rVV10 gives monoclinic SbO2IF8 [#14] (at 4 GPa) an average volume per atom of 12 A^3/atom. In experiments on SbO2IF8 (P21/c) at ambient pressure, the volume is 14.60 Å³/atom (diffraction). PBEsol predicts that rhombohedral Ti2NbCo6Ni3 [#160] (-0.5% biaxial strain in the (11-20) plane) has a D(E) averaged from about 0.4 eV below to about 0.4 eV above EF of 1.112 states/eV per atom, an energy relative to the unstrained structure of 0.759 meV atom⁻¹ and an average in-plane stress (tensile positive) of -2.234 GPa. PET-MAD-S 1.6 (machine-learned potential) predicts that hexagonal InAlS3 [#194] (-2% biaxial strain in the (10-10) plane) has an energy relative to the unstrained structure of 6.016 meV atom⁻¹ and an average in-plane stress (tensile positive) of -2.344 GPa. LDA gives rhombohedral InGeSb [#160] (remark: without LO-TO splitting) an ω_max(Γ) of 165 1/cm.